- C$_{2}$H$_{4}$ONF (P$\bar{1}$, #2): r2SCAN+rVV10 nearest neighbours (H–N) 1.01 Å, nearest neighbours (C–H) 1.09 Å, nearest neighbours (C–O) 1.25 Å, nearest neighbours (C–F) 1.40 Å
- MgPtAu4 (C2/c): r2SCAN meta-GGA reflectance (450 nm) 49 %, reflectance (550 nm) 55 %, reflectance (633 nm) 61 %, reflectance (650 nm) 62 %
- SbCl5 (P63/mmc): r2SCAN+rVV10 mean Bader charge (Sb) 2.33 e, mean Bader charge (Cl) -0.47 e
- Y$_{2}$ScTe$_{4}$ (C2/m, #12): r2SCAN+rVV10 band centre from the Fermi level (filled shells, Te 5p) -3.36 eV
- AgZn (Cm, #8): r2SCAN meta-GGA energy of formation 0.0 eV/atom; vs expt.: AgZn (Pm-3m): formation enthalpy = -13 kJ/mol
- Ca2Pd4ZnGe3 (P-4m2): r2SCAN meta-GGA permittivity at 633 nm (ε1) -10, permittivity at 633 nm (ε2) 11
- TaMnSi$_{2}$ (Immm, #71): r2SCAN meta-GGA volume 13 Å³/atom
- LiCa$_{2}$ReN$_{4}$ (P2$_{1}$/m, #11): r2SCAN + spin-orbit coupling valence spin splitting 0.00 meV, valence spin splitting coefficient α 0.00 eV Å, conduction spin splitting 0.00 meV, conduction spin splitting coefficient α 0.00 eV Å
- Cd(VO)$_{2}$(PO$_{4}$)$_{2}$ (P2$_{1}$/c, #14): r2SCAN+U (remark: Some of its fitted couplings may be false, so none of these values can be relied on) Curie Weiss temperature 0.84 K
- Nb$_{4}$VSn$_{2}$ (R$\bar{3}$m, #166): r2SCAN meta-GGA colour CIELAB (L*) 78, colour CIELAB (a*) 1, colour CIELAB (b*) 3, colour CIELAB (C*) 3
- Ti$_{3}$InC (Cmcm, #63): r2SCAN meta-GGA plasma frequency 3.37 eV, rms Fermi velocity 3.08 ×10⁵ m/s, resistivity times mean free path 14.2 ×10⁻¹⁶ Ω m², lowest plasma frequency 1.86 eV, highest plasma frequency 4.51 eV, resistivity times mean free path along best axis 8.05 ×10⁻¹⁶ Ω m²
- Na$_{2}$Hg(HF$_{2}$)F$_{4}$ (Pnnm, #58): r2SCAN meta-GGA quadrupole coupling size (H) 0.046 MHz, highest NQR line (H) 0.035 MHz